Calculated properties

Al7As2Sb5 (R3m), Pb at the Al position (site 3 of 7), substitution level 1/21; DFT-HSE06; calculated highest occupied to lowest unoccupied eigenvalue gap: 0.000 eV
(100)-oriented Zn4CdSeTe4 surface (Imm2), thickness t = 8.6 Å; DFT-r2SCAN; calculated band gap E_g: 2.17 eV
(001)-oriented cobalt tellurite surface (Pnma), thickness t = 10.5 Å; DFT-PBEsol (remark: not the ground state); net magnetization: 0.60 μ_B/atom
MgAs4 (P21/c); r2SCANh; lowest photon energy hν with α ≥ 10 μm⁻¹: 2.147 eV; optical reflectivity at a wavelength of 589 nm: 35.61 %; index of refraction at 589 nm: 3.908; k (589 nm): 0.436; index of refraction at 193 nm: 1.661; k (193 nm): 2.618
(100)-oriented Zn2HgTe3 surface (I-4m2), thickness t = 8.8 Å; DFT-r2SCAN; E_vac − E_CBM: 3.72 eV
TlCuHfS3 (Cmcm), (110) surface, 10.6 Å film; DFT (LDA) (remark: doubtful: it includes the strain energy of another functional's geometry); surface energy per unit area: 0.74 J/m2
Al4CO4 (Cmc21), Re substituting for Al (site 3 of 3), 1 in 16; r2SCAN+D3(BJ)-ATM; total spin moment per cell: 2 μB
(101)-oriented ZnRu4Hf5 surface (P4/mmm), thickness t = 12.6 Å; rMS-RPBEl (remark: doubtful); near-Fermi-level density of states (DOS, window half-width ≈ 0.2 eV): 0.539 states/eV per atom
SnNi2Ce2 (Immm); DFT-r2SCAN; near-Fermi-level density of states (DOS, window half-width ≈ 0.2 eV): 1.448 states/eV per atom; spin polarization near the Fermi level: 63.35 %; largest on-site spin moment: 0.721 μB
MgYCu (Pbcm), Al substituting for Mg, 1 in 8; AM05 (remark: doubtful: it includes the strain energy of another functional's geometry); ΔE_sub: -0.69 eV
YTiO3 (R3c); MACE-MPA-0 (machine-learned potential); atomic volume: 12.1 Å3/atom; vs expt.: YTiO3 (Pnma): volume 11.55 Å³/atom (293 K, diffraction)
BaMgF4 (Cmc21), (010) surface, 14.6 Å film; DFT-HSE06; calculated band gap E_g: 8.54 eV; vs expt.: bulk BaMgF4 (Cmc21): optical gap 9.5 eV (absorption onset from transmission and excitation spectra)
Zr6CO2 (P-31m), (10-10) surface, 19.5 Å film; DFT-r2SCAN; surface energy per unit area: 1.66 J/m2
Ga4CuAu3Sr2 (C222), neutral Cu self-interstitial, 30-atom host supercell; r2SCAN+SOC; near-Fermi-level density of states (DOS, window half-width ≈ 0.4 eV): 0.386 states/eV per atom
MnPd2Te4 (I41/amd), Se at the Te position, substitution level 1/16; DFT-r2SCAN; near-Fermi-level density of states (DOS, window half-width ≈ 0.4 eV): 0.617 states/eV per atom; spin polarization near the Fermi level: -14.30 %; total spin moment per cell: 12.65 μB; largest on-site spin moment: 3.791 μB
bismuth tellurochloride (P63mc), 2D slab, 2L; r2SCAN+D3(BJ); m_h* (harmonic average over directions): 1.499 m_e
CaF2 (Fm-3m); DFT-r2SCAN; lowest photon energy hν with α ≥ 10 μm⁻¹: 9.045 eV; optical reflectivity at a wavelength of 589 nm: 3.720 %; index of refraction at 589 nm: 1.478; k (589 nm): 0.000; index of refraction at 193 nm: 1.584; k (193 nm): 0.000; vs expt.: refractive index 1.434 (at 589 nm)
InAg2Mg (Fm-3m), Pt at the Ag position, substitution level 1/16; DFT (LDA) (remark: doubtful); near-Fermi-level density of states (DOS, window half-width ≈ 0.4 eV): 0.233 states/eV per atom
RhNi3Ge4 (Pm), neutral Ni vacancy (site 1 of 3), 32-atom cell; rev-vdW-DF2; near-Fermi-level density of states (DOS, window half-width ≈ 0.4 eV): 0.356 states/eV per atom
LaAu2Zn2 (I4/mmm), (100) surface, 4.1 Å film; DFT-r2SCAN (remark: doubtful); near-Fermi-level density of states (DOS, window half-width ≈ 0.2 eV): 0.714 states/eV per atom
SnTi3 (Pm-3m), Mn at the Ti position, substitution level 1/24; rev-vdW-DF2; near-Fermi-level density of states (DOS, window half-width ≈ 0.4 eV): 1.520 states/eV per atom; spin polarization near the Fermi level: 0.33 %; largest on-site spin moment: 3.021 μB
(010)-oriented Na3Rb2Br5 surface (C2/m), thickness t = 8.9 Å; DFT-HSE06; ionization energy: 6.34 eV
In4TeSe2S (P2/m); GW (G0W0@r2SCAN); calculated band gap E_g: 1.43 eV
Ni2IrHf5 (Fmmm), neutral Ni antisite on the Hf site (15-fold site), 32-atom cell, chemical potentials of the pure elements; DFT-HSE06 (remark: doubtful: it includes the strain energy of another functional's geometry); formation energy E_f: 0.69 eV